Simulation summary

In-Lu-Zn compound InLuZn [P-62m], at the lattice parameters of MgLuZn by AM05 => density of states within about 0.2 eV of the Fermi energy 0.556 states/eV per atom
lanthanum nitride (LaN) [I-43m] by LDA (remark: doubtful: it includes the strain energy of another functional's geometry) => formation enthalpy -1.26 eV atom⁻¹ [measured: LaN (Fm-3m): formation enthalpy -71 kcal/mol (298 K)]
Pb3P4 [P-43m] by HSE06 => computed minimum direct band gap 0.506 eV
potassium platinum selenide (K₂Pt₃Se₄) [Fmmm] by vdW-DF-cx => electron effective mass 0.54 mₑ
YRu2GeP [I4mm] by PBEsol => average volume per atom 16.3 Å³/atom
magnesium cobalt germanide (MgCoGe) [P4/nmm], +1.5% biaxial strain parallel to (001) by LDA (remark: without LO-TO splitting) => maximum zone-center phonon frequency (no LO-TO splitting) 297 cm-1
molybdenum vanadium boride (MoV₂B₆) [P6/mmm] by PET-OMAD-S (machine-learned potential) => formation enthalpy -0.63 eV atom⁻¹
Zn3AlO4 [I-42m] by SevenNet-0 (machine-learned potential) => formation enthalpy -1.70 eV atom⁻¹
tantalum tungsten sulfide (TaWS₄) [P-6m2] by MACE-MPA-0 (machine-learned potential) (remark: doubtful: it includes the strain energy of another functional's geometry) => formation enthalpy -0.90 eV atom⁻¹
W₃MoS₃Se₅ [P3m1], at 1.5 gigapascals by PET-MAD-S 1.6+D3(BJ) (machine-learned potential) => lowest optical-branch frequency at the BZ center (negative for an imaginary mode) 11.76 cm-1
alpha-KrF2 [I4/mmm] by HSE06+D3 => lattice constant a 4.270 Å, length of lattice vector c 6.584 Å, D_calc 3.369 g/cm^3, ⟨d_NN⟩ 1.878 Å, distance from krypton to the closest atom in its first coordination shell 1.878 Å, maximum first-shell bond length around krypton 1.878 Å [measured: a = 4.179, c = 6.489 Å (single crystal, 148 K, single-crystal X-ray diffraction); KrF2 (solid): density 3.24 g/cm³ (tetragonal, calculated from lattice constants, X-ray)]
CsCl-type AuMg by SOGGA => average volume per atom 17.1 Å³/atom [measured: volume 17.48 Å³/atom (diffraction)]